Computed values

| Compound | Space group | System | Method | Result | measured |
|---|---|---|---|---|---|
| TaVO₅ | P2₁/m | - | r2SCAN | cell parameter a 3.917 Å; b 3.722 Å; cell parameter along the c axis 12.40 Å; density 5.731 g/cm^3; average nearest-neighbor distance 1.796 Å; conventional-cell β 90.09 deg | - |
| rhombohedral BaTiO₃ | - | - | PBEsol | cell parameter a 5.649 Å; cell parameter along the c axis 6.944 Å | a = 5.657, c = 6.957 Å (diffraction) |
| NbVW₂ | P2/m | - | PBE | cell parameter a 5.246 Å; b 4.477 Å; cell parameter along the c axis 5.494 Å; conventional-cell β 99.67 deg | - |
| MnS | R3̄m | - | PBEsol | cell parameter a 3.574 Å; cell parameter along the c axis 8.654 Å | - |
| MgZnO₂ | P3m1 | - | PBE | cell parameter a 3.300 Å; cell parameter along the c axis 5.208 Å; density 4.114 g/cm^3; average nearest-neighbor distance 1.996 Å; shortest interatomic distance 1.985 Å | - |
| Pt₂GeSi | Pm | Sb on the Ge site (site 3 of 4), 12.5% Sb substitution | r2SCAN | cell parameter a 8.376 Å; b 3.666 Å; cell parameter along the c axis 8.371 Å; average of the 8 shortest interatomic distances from the doping site 2.786 Å; per-atom volume change ΔV/V0 1.782 % | - |
| TiSSe | P3m1 | Cl substituting for Se, 1 in 9 | PBE+D3(BJ) | cell parameter a 3.414 Å; cell parameter along the c axis 5.750 Å; average of the 3 shortest interatomic distances from the doping site 2.533 Å; per-atom volume change ΔV/V0 0.132 % | - |
| BaSbBr | Fdd2 | - | PBEsol | cell parameter a 5.150 Å; b 10.25 Å; cell parameter along the c axis 17.15 Å; density 4.976 g/cm^3; average nearest-neighbor distance 3.079 Å; shortest interatomic distance 2.910 Å | - |
| Li5NCl2 | R-3m | O substituting for N, 1 in 4 | r2SCAN | cell parameter a 3.619 Å | - |
| C11b NbSi₂ | - | - | PBE | cell parameter a 3.283 Å; cell parameter along the c axis 8.258 Å; density 5.561 g/cm^3; average nearest-neighbor distance 2.692 Å; shortest interatomic distance 2.684 Å | NbSi2 (P6222): density 5.7 g/cm³ (X-ray) |
| WSiC2 | R3m | V substituting for W, 1 in 7 | PBE | cell parameter a 3.112 Å; cell parameter along the c axis 16.72 Å; average of the 4 shortest interatomic distances from the doping site 2.005 Å; per-atom volume change ΔV/V0 -0.724 % | - |
| 1T-PtTe₂ | - | - | PBE | cell parameter a 4.082 Å; cell parameter along the c axis 5.335 Å; density 9.715 g/cm^3; average nearest-neighbor distance 2.721 Å; shortest interatomic distance 2.721 Å | a = 4.026, c = 5.221 Å (Cd(OH)2 type, 293 K, X-ray powder diffraction), density 10.16 g/cm³ (moncheite) |